DFT results

## Ba3TaTi2O9 (P4/mmm)
SevenNet-l3i5 (machine-learned potential) results
cell volume per atom: 14 A^3/atom

## monoclinic PbMg5S3Se3 (Cm), pressure: 2 GPa
LDA results
cell volume per atom: 24 A^3/atom

## cubic LiCNi3 (Pm-3m)
PBEsol results
remark: doubtful: it includes the strain energy of another functional's geometry
formation energy: -0.1 eV per atom

## cubic BaF2 (Fm-3m)
LDA results
calculated energy gap: 6.3 eV
experiment: band gap = 10.5 eV

## CoCu3 (R-3m)
PET-OMat-S (machine-learned potential) results
remark: without LO-TO splitting
highest phonon wavenumber at q = 0 (without LO–TO splitting): 262 cm^-1

## Ga2AlAs2Sb (I-4m2), +0.5% biaxial strain in the (001) plane
PBEsol results
cell volume per atom: 25 A^3/atom

## hexagonal ScBN2 (P-6m2)
rev-vdW-DF2 results
D_calc: 2.452 g/cm3
mean nearest-neighbour (NN) spacing: 1.828 Å
unit-cell parameter a: 3.166 Å
c-axis length: 6.536 Å
average of the 3 shortest interatomic distances from the Sc site: 1.828 Å

## tetragonal NaZn2Al2 (I4/mmm), +3.6% shear, axes [001] and [110]
LDA results
density of electronic states g(E) within roughly 0.2 eV on either side of the Fermi level: 0.368 states/eV per atom
strain energy Es: 2.416 meV/atom
shearing stress: 1.103 GPa